First-principles data

1. SeSn2Te [P21/m], nanosheet, 1L nanosheet: r2SCAN+rVV10 ionisation energy 4.4 eV
2. Ta2N [I41/amd]: optB86b-vdW density of states within about 0.2 eV of the Fermi energy 0.391 states/eV per atom
3. rhombohedral tungsten(IV) sulfide, nanosheet, 4-layer: PBE+D3(BJ) mean nearest-neighbour (NN) spacing 2.408 Å, thickness t measured between outermost atomic centres 21.34 Å, mean interlayer distance 6.061 Å
4. As3BGaIn4P3 [Cm]: GGA-PBEsol mixing enthalpy with respect to Cm In4Ga2P3As3 and Cm In4B2P3As3 5.995 meV per atom
5. NbS4Sb, nanosheet: HSE computed E_gap 0.0 eV
6. BiSeTeTl [R3m]: GGA-PBE computed largest gap near EF 0.261 eV, computed energy gap between occupied and unoccupied states 0.261 eV
7. AuCo [P4/mmm]: EAM (force field) incompressibility 177 GPa
8. W3MoS5Se3 [Cm], neutral S vacancy (site 5 of 5), 24-atom cell, from the pure elements: PET-OMat-S+D3(BJ) (machine-learned potential) energy of formation 3.6 eV
9. Cd [Fm-3m], (111) surface, 7.6 Å film: GGA-PBE work function Φ 4.0 eV; vs experiment: Cd (hcp (A3), P63/mmc): work function 3.92 eV (thermionic)
10. TaW2N3 [P-6m2], neutral Ta vacancy, 24-atom cell: GGA-PBEsol density of states within about 0.4 eV of the Fermi energy 0.320 states/eV per atom
11. zinc-blende GeSn: r²SCAN volume 29 Å³ per atom
12. S2Se2TeZn5 [Imm2]: PET-OMAD-S (machine-learned potential) volume 22 Å³ per atom
13. MgO3Zn2 [P3m1], neutral zinc vacancy (VZn) (site 2 of 4), 36-atom supercell, elemental reference states: SevenNet-l3i5 (machine-learned potential) energy of formation 5.3 eV
14. caesium hexachlorogermanate (Cs2GeCl6) [Fm-3m]: LDA a-axis lattice constant 9.840 Å, crystal density 3.842 g/cm³, mean nearest-neighbour (NN) spacing 2.561 Å, shortest interatomic contact 2.298 Å; vs experiment: a = 10.21 Å, density 3.45 g/cm³ ((NH4)2PtCl6 type, single crystal)
15. AuIn [P4/mmm], (110)-oriented surface, 10.7 Å thick layer: PBE+rVV10L work function Φ 4.5 eV
16. WMo [Cmmm], (010) surface, 18.0 Å film: PW91 (remark: doubtful: it includes the strain energy of another functional's geometry) γ_surf 3.0 J/m2